Computed values

[r2SCAN+U] Sr3LaMnCrO8 (Amm2, #38): net moment = 0.00 μB/atom
[r2SCAN+U] Li2CoW2O8 (P-1, #2): net moment = 0.00 μB/atom
[r2SCAN+U] Ca3CoIrO6 (C2/c, #15): net moment = 0.00 μB/atom
[r2SCAN+U] TiV2O6 (Cm): net moment = 0.00 μB/atom
[r2SCAN+U] low-temperature 2H-barium manganese trioxide: net moment = 0.00 μB/atom
[r2SCAN+rVV10] Mn3PSe8 (R-3m): net moment = 0.00 μB/atom
[r2SCAN+U] In2V2O7 (Fd-3m): net moment = 0.18 μB/atom
[DFT-r2SCAN] Ca2CuF8 (C2/m): net moment = 0.00 μB/atom
[DFT-r2SCAN] Sr2LaIrO6 (P21/c, #14): net moment = 0.20 μB/atom
[r2SCAN+U+rVV10] β-TiBr3 (P63/mcm): net moment = 0.00 μB/atom
[DFT-r2SCAN] AgCuPO4 (P21/c, #14): net moment = 0.00 μB/atom
[r2SCAN+U] kieserite-type NiSeO4·H2O: net moment = 0.00 μB/atom
[DFT-r2SCAN] niobium(IV) oxide (NbO2) (P21/c, #14): net moment = 0.00 μB/atom
[DFT-r2SCAN] Sc3Ir4Sn (R-3m): net moment = 0.12 μB/atom
[DFT-r2SCAN] Ba3NpF10 (Cmcm, #63): net moment = 0.21 μB/atom
[DFT-r2SCAN] La6FeGe2S14 (P3, #143): net moment = 0.17 μB/atom
[DFT-r2SCAN] La8Cu3O16 (P1, #1): net moment = 0.00 μB/atom
[r2SCAN+U] Bi2FeTiO6 (P1, #1): net moment = 0.00 μB/atom
[r2SCAN+U] Ca2TiTaO6 (P21/m, #11): net moment = 0.00 μB/atom
[r2SCAN+U] Ba2GdMoO6 (C2/m, #12): net moment = 0.00 μB/atom
[DFT-r2SCAN] CeRuPO (P4/nmm, #129): net moment = 0.18 μB/atom; vs measured: saturation moment per atom = 0.1075 μB (tetragonal ZrCuSiAs type, single crystal, along c, 2 K, SQUID magnetization)
[DFT-r2SCAN] LuCu2O4 (I41/a): net moment = 0.00 μB/atom
[DFT-r2SCAN] Ti6Al2C (Fm-3m, #225): net moment = 0.26 μB/atom
[r2SCAN+rVV10] C12H8CoN10 (C2/m, #12): net moment = 0.03 μB/atom